Simulation summary

## ZrNbP2 in R3m, No. 160
DFT-PBEsol results
remark: without LO-TO splitting
maximum zone-center phonon frequency (no LO-TO splitting): 403 cm^-1

## Cd2AlPN4 in Pmn21
DFT-r2SCAN results
enthalpy of formation: -0.56 eV atom⁻¹

## MgHfAuZn in F-43m, No. 216
PBEsol+SOC results
density of electronic states g(E) within roughly 0.2 eV on either side of the Fermi level: 0.352 states/eV per atom
average vF: 6.665 10⁵ m/s
VRH shear modulus G: 47.01 GPa
VRH-averaged elastic modulus E: 124.5 GPa
elastic constant C11: 150.8 GPa
elastic constant C12: 101.2 GPa

## Al5P2As2Bi in R3m
DFT-HSE06 results
remark: doubtful
calculated minimum direct energy gap: 0.705 eV

## Cu2Sc2STe3 in C2, No. 5
optB88-vdW results
cell volume per atom: 23.9 Å3/atom

## Ru5Ni in P-6m2, No. 187
DFT-PBEsol results
remark: without LO-TO splitting
maximum zone-center phonon frequency (no LO-TO splitting): 275 cm^-1

## Ag10PtAu in Fmmm, No. 69, under biaxial strain of +3% in the (100) plane
DFT-PBEsol results
remark: without LO-TO splitting
maximum zone-center phonon frequency (no LO-TO splitting): 183 cm^-1

## CdSnSeO6 in P312, No. 149
MACE-MPA-0 (machine-learned potential) results
VRH shear modulus G: 41.62 GPa
VRH-averaged elastic modulus E: 110.7 GPa
elastic constant C11: 226.8 GPa
elastic constant C12: 118.8 GPa
elastic constant C13: 56.98 GPa
elastic constant C33: 125.5 GPa

## Sc3Ir2Cu in P4/mmm
DFT (LDA) results
enthalpy of formation: -0.81 eV atom⁻¹

## GaAl3N4 in P-43m, No. 215, under biaxial strain of +1.5% in the (001) plane
evGW0@r²SCAN results
calculated energy band gap: 4.87 eV
lab value: Al0.75Ga0.25N (alloy, wurtzite, P63mc): band gap = 5.25 eV (film, 300 K, deep-UV photoluminescence)

## HfTaSi in Ima2, No. 46, keeping the HfZrSi lattice
DFT-HSE06 results
density of electronic states g(E) within roughly 0.2 eV on either side of the Fermi level: 0.452 states/eV per atom

## YRuCu in Imma, No. 74, under biaxial strain of +2% in the (001) plane
r²SCAN+SOC results
cell volume per atom: 17.2 Å3/atom

## BaSrCa2P2O in I4mm, No. 107, +1% [001] uniaxial strain, lateral dimensions fixed
DFT-r2SCAN results
remark: without LO-TO splitting
maximum zone-center phonon frequency (no LO-TO splitting): 381 cm^-1

## CaMgZnAl in F-43m, at 1.5 GPa
r²SCAN+D4 results
density of electronic states g(E) within roughly 0.2 eV on either side of the Fermi level: 0.270 states/eV per atom
average vF: 10.09 10⁵ m/s

## SbTaO4 in Pnc2, No. 30
r²SCAN+D3(BJ)-ATM results
remark: doubtful
electron effective mass: 2.05 mₑ

## Cd5ZnSeS3Te2 in Cm, No. 8
Stillinger-Weber (force field) results
VRH shear modulus G: 31.52 GPa
VRH-averaged elastic modulus E: 79.93 GPa
maximum phonon frequency at Γ (simulation cell): 404.1 cm^-1
ΔH_mix relative to Cd5ZnSe4Te2 (Cm) and Cd5ZnS4Te2 (Cm): -1.480 meV/atom
Hill-averaged Poisson ratio: 0.268
longitudinal sound velocity vl (polycrystalline): 4.304 km s⁻¹

## Sc3Pt2 in P-3m1, No. 164
DFT-HSE06 results
bulk modulus: 117 GPa

## Ca2SiSe5 in Cm, No. 8
optB88-vdW results
cell volume per atom: 26.8 Å3/atom

## In3GaAs4 in P-4m2, No. 115, under biaxial strain of +1.5% in the (110) plane
BEEF-vdW results
wavenumber of the lowest-lying optical phonon at the Brillouin zone centre (negative if imaginary): 42.42 cm^-1

## BaCaHg2Al2 in P-3m1, No. 164
BEEF-vdW results
bulk modulus: 38 GPa

## ZrIn3 in I4/mmm, No. 139, under biaxial strain of +2.4% in the (001) plane
DFT-HSE06 results
density of electronic states g(E) within roughly 0.2 eV on either side of the Fermi level: 0.345 states/eV per atom
average vF: 6.920 10⁵ m/s
energy relative to the unstrained structure: 14.53 meV/atom
average in-plane stress (σxx + σyy)/2 (tensile > 0): 4.206 GPa

## Mg3VO4 in P2/c, No. 13, (100) plane strained biaxially by -3.6%, remaining dimensions unchanged
DFT-r2SCAN results
max. atomic spin moment ms: 2.194 μB
average in-plane stress (σxx + σyy)/2 (tensile > 0): -17.73 GPa

## MoPb2 in I4/mcm, No. 140
DFT-r2SCAN results
crystallographic density Dx: 12.42 g/cm^3
⟨dNN⟩: 2.912 Å
cell parameter a: 7.042 Å
unit-cell edge length c: 5.503 Å
mean separation ⟨d⟩ between lead and its 15 closest neighbors: 3.392 Å

## SrCoO6Cl in P312
MS2 results
electron effective mass: 1.07 mₑ

## KTiF5 in Immm, No. 71
DFT-PBEsol results
calculated energy band gap: 4.18 eV

## InGa2AsSb2 in P3m1, No. 156, under biaxial strain of -1.2% in the (0001) plane
DFT-r2SCAN results
density of electronic states g(E) within roughly 0.2 eV on either side of the Fermi level: 0.053 states/eV per atom
energy relative to the unstrained structure: 2.938 meV/atom
average in-plane stress (σxx + σyy)/2 (tensile > 0): -1.392 GPa

## cadmoselite (cadmium selenide), (0001) plane strained biaxially by -1.5%, remaining dimensions unchanged
TASK results
calculated energy band gap: 2.12 eV
lab value: unstrained CdSe (P63mc): band gap = 1.7 eV (bulk)

## barium yttrium oxide (BaY2O4) in Cmcm, No. 63
DFT-PBEsol results
VRH shear modulus G: 57.70 GPa
VRH-averaged elastic modulus E: 149.8 GPa
Hill-averaged Poisson ratio: 0.298
longitudinal sound velocity vl (polycrystalline): 5.868 km s⁻¹
S-wave velocity of the polycrystalline material: 3.148 km s⁻¹
lab value: BaY2O4 (orthorhombic, Pnma): Young's modulus = 108 GPa

## NaFeO6Br in P312, No. 149
MACE-MPA-0+D3(BJ) (machine-learned potential) results
remark: doubtful: it relaxed to a cell whose proportions differ from the given one's by over 8%
bulk modulus: 61 GPa

## BaAg2SiS4 in I222, No. 23
mTASK results
electron effective mass: 0.36 mₑ

## CdI2-type nickel dioxide, ε_[1-100] = +1.5%, uniaxial
rev-vdW-DF2 results
energy relative to the unstrained structure: 2.011 meV/atom
σ (uniaxial, tension positive): 4.555 GPa

## Ba3Mg2Cu2P4 in P-3m1
DFT-PBEsol results
VRH shear modulus G: 38.97 GPa
VRH-averaged elastic modulus E: 96.24 GPa
elastic constant C11: 111.5 GPa
elastic constant C12: 33.58 GPa
elastic constant C13: 37.86 GPa
elastic constant C33: 103.0 GPa